Ca5Al2Sb6 (Pbam): calculated and measured properties

Longitudinal speed of sound
- calculated, r2SCAN+rVV10: 4.33 km/s
- experiment: 4.1 km/s (polycrystal, 300 K, ultrasonic)

Lattice thermal conductivity at 300 K
- calculated, r2SCAN+rVV10: 1.9 W/(m K)
- calculated, Boltzmann equation in the hybrid HSE06, by the Boltzmann equation in HSE06: 1.55 W/(m K)
- calculated, Boltzmann equation in r2SCAN+rVV10: 1.94 W/(m K)
- experiment: 1.5 W/(m K) (thermal conductivity, polycrystal, 305 K, less the electrons' part)

Transverse speed of sound
- calculated, r2SCAN+rVV10: 2.52 km/s
- experiment: 2.4 km/s (polycrystal, 300 K, ultrasonic)